Simulation summary

GdCo2NiB2 (space group Cmmm) / r2SCAN / atomic volume 10.9 Å³ per atom
Br2O (space group I41/amd) / r2SCAN+D4 / atomic volume 24.0 Å³ per atom
ordered Ba0.5Sr0.5BeSi (space group P-6m2) / r2SCAN / atomic volume 22.9 Å³ per atom
ScOI (space group P4/nmm) / r2SCAN+rVV10 / atomic volume 20.8 Å³ per atom
La2SnSe4 (space group C2), spin-unpolarized / r2SCAN+rVV10 / atomic volume 26.9 Å³ per atom
KLaO2 (space group R-3m) / HSE06 / atomic volume 18.6 Å³ per atom [experimental value: volume 18.49 Å³/atom (diffraction)]
LaSbO3 (space group I4mm) / r2SCAN / atomic volume 16.6 Å³ per atom
Ba3In2As4 (space group C2/c) / r2SCAN+rVV10 / atomic volume 32.0 Å³ per atom
YScB4C2 (space group Immm) / r2SCAN / atomic volume 10.8 Å³ per atom
LiCoSi2 (space group Cmcm) / PBE / atomic volume 12.9 Å³ per atom
RhAgH2 (space group R-3m) / r2SCAN / atomic volume 9.3 Å³ per atom
Li3H2 (space group P-3m1) / r2SCAN+rVV10 / atomic volume 10.2 Å³ per atom